formula & symmetry & system & theory & cell volume per atom [Å3/atom] & lab value \\
\hline
InGa2N3 & Cm & +2% biaxial strain in the (100) plane & DFT (PBE) & 13.5 & - \\
orthorhombic ordered Hf₀.₂₅Ti₀.₇₅ & Imm2 & -1.2% uniaxial strain parallel to [100] & vdW-DF2 & 19.4 & - \\
rhombohedral MoZrSiN & R3m & - & DFT (r2SCAN) & 14.3 & - \\
Sr2SnZrO6 & Pmm2 & at 4 GPa & MACE-MPA-0 (machine-learned potential) & 14.0 & - \\
monoclinic SnGe₄Si₇ & Cm & - & SevenNet-0 (machine-learned potential) & 22.6 & - \\
cubic CdCl₂ & Fm3̄m & - & DFT (LDA) & 21.4 & CdCl2 (R-3m): volume 24.94 Å³/atom (diffraction) \\
tetragonal WVO₅ & I4mm & P = 20 GPa & DFT (PBE) & 14.5 & - \\
Hf2WTi2C5 & R3m & +2.25% uniaxial strain along [1-100] & LAK & 11.4 & - \\
orthorhombic ordered SrZr₀.₂₅Ti₀.₇₅O₃ & Pmmm & -0.5% equibiaxial strain in (010) & PET-MAD-S 1.6 (machine-learned potential) & 12.4 & - \\
orthorhombic GaCuO₂ & Cmmm & - & SevenNet-l3i5 (machine-learned potential) & 12.9 & GaCuO2 (R-3m): volume 11.32 Å³/atom (diffraction) \\
hexagonal Ti₃C₂Ge & P6₃/mmc & - & PET-OMAD-S (machine-learned potential) & 12.0 & - \\
monoclinic Nb₃AsP₂ & Cm & Cm ordering, 42% unlike pairs & PET-OMAD-S (machine-learned potential) & 16.1 & - \\